Calculated properties

Q: What does DFT (PBEsol) give for CoRu3Si8 (Pm-3m)?
A: The density is 5.702 g/cm³, the mean nearest-neighbor separation is 2.321 Å, the lattice constant a is 5.549 Å and the mean distance d_avg of the 8 nearest atoms from the Ru site is 2.447 Å.

Q: What does DFT (r2SCAN) give for Ba₂NiSeO₆ (Fm3̄m)?
A: The calculated lowest unoccupied minus highest occupied band energy on the Brillouin-zone sampling grid (can exceed the band gap, 0 if smaller than 0.1 eV) is 0.49 eV.

Task: estimate the DFT (PBEsol) result for HfZrSnS₆ (P3m1).
Answer: average DOS within approximately ±0.2 eV of the Fermi level 0.387 states/eV per atom

Task: estimate the WC result for Hf₂N₂O (C2/m) (remark: doubtful: it includes the strain energy of another functional's geometry).
Answer: energy relative to the C2/c phase -15.97 meV atom⁻¹

Task: estimate the GFN1-xTB (tight binding) result for SnSiGe₂ (Cm) (-1% uniaxial strain along [100]).
Answer: average volume per atom 25.1 A^3/atom

Task: estimate the rev-vdW-DF2 result for Pb₅C₄Ge (P3m1).
Answer: average volume per atom 21.4 A^3/atom

Q: What does MACE-MPA-0 (machine-learned potential) give for Ge₃Si₃N₈ (Pm) (+0.5% uniaxial strain along [001])?
A: The elastic strain energy is 0.222 meV atom⁻¹ and the uniaxial normal stress (compression negative) is 1.228 GPa.

Task: estimate the PBEsol+U result for Be3CoO4 (I-42m).
Answer: net magnetization 0.38 μB/atom

Task: estimate the SCAN result for Sn₂WMoSe₈ (Imm2).
Answer: calculated electronic band gap 0.00 eV

Task: estimate the DFT (PBEsol) result for FeNi2Ge (P4/mmm) (+1% biaxial strain in the (001) plane) (remark: not the ground state).
Answer: average DOS within approximately ±0.2 eV of the Fermi level 0.765 states/eV per atom, average electron speed at the Fermi level 2.107 10⁵ m/s, spin polarization near the Fermi level -61.15 %, maximum local spin moment 2.099 μB, elastic strain energy 2.115 meV atom⁻¹ and ⟨σ_∥⟩ (tension positive) 2.931 GPa

Task: estimate the DFT (PBE) result for B1 LuN.
Answer: calculated electronic band gap 0.00 eV
Experiment gives it a band gap of 1.6 eV (rock-salt).

Q: What does HSE06@PBE give for YF₃ (Pnma) (+4.5% biaxial strain in the (001) plane, other dimensions held)?
A: The calculated electronic band gap is 9.27 eV.

Task: estimate the r²SCAN+D3(BJ) result for TiSn₂SSe₅ (P3m1) (-1.5% uniaxial strain along [11-20]).
Answer: lattice constant a 3.711 Å, cell length c 18.40 Å, density 5.441 g/cm³, longest Se bond length in the first coordination shell 2.687 Å and average transverse strain 0.377 %

Task: estimate the SevenNet-0 (machine-learned potential) result for Mo₃NbS₄Se₄ (P3m1) (remark: doubtful: it includes the strain energy of another functional's geometry).
Answer: E_form -0.82 eV/atom

Task: estimate the DFT (PBEsol) result for MgCdTe₂ (P3m1) (at 2 GPa).
Answer: directional harmonic mean hole mass ⟨1/m_h*⟩⁻¹ 0.307 mₑ

Task: estimate the revPBE result for MgSnAs2 (P3m1).
Answer: average volume per atom 30.0 A^3/atom

Task: estimate the DFT (PBEsol) result for LiLaPbP₂ (Pmmm).
Answer: average volume per atom 21.3 A^3/atom

Q: What does GW (G₀W₀@PBE) give for SnPtS₄ (P3̄m1) (+1.5% biaxial strain in the (0001) plane)?
A: The calculated minimum direct band gap is 1.735 eV.

Q: What does RPBE give for Hf₅ZrN₆ (P6̄m2) (-3.6% biaxial strain in the (11-20) plane, other dimensions held)?
A: The average DOS within approximately ±0.4 eV of the Fermi level is 0.210 states/eV per atom.

Task: estimate the DFT-LDA result for SrRuO₃ (Cmcm) (at 10 GPa) (remark: doubtful: the k-mesh, or the interpolation on it, may be too coarse).
Answer: density of states at the Fermi level 0.406 states/eV per atom

Q: What does DFT-LDA give for NbSi₅C₆ (P3m1) (remark: doubtful: it includes the strain energy of another functional's geometry)?
A: The E_form is -0.11 eV/atom.

Task: estimate the DFT (PBEsol) result for TaNbMoP₃ (P6̄).
Answer: average DOS within approximately ±0.2 eV of the Fermi level 0.421 states/eV per atom, direction-averaged Drude plasma frequency 3.884 eV, in-plane Drude plasma frequency 3.753 eV, ω_p ∥ c 4.133 eV, orientationally averaged ρλ figure of merit 15.09 10⁻¹⁶ Ω m² and ρλ perpendicular to the c-axis 15.23 10⁻¹⁶ Ω m²

Q: What does DFT (PBEsol) give for EuH₂ (Pnma)?
A: The calculated electronic band gap is 0.16 eV.
Measurements on it find a band gap of 1.85 eV (optical absorption).

Q: What does rigid-ion Morse (force field) give for cubic BaTiO3 (Pm-3m) (-3% biaxial strain in the (001) plane)?
A: The elastic strain energy is 16.65 meV atom⁻¹ and the ⟨σ_∥⟩ (tension positive) is -7.278 GPa.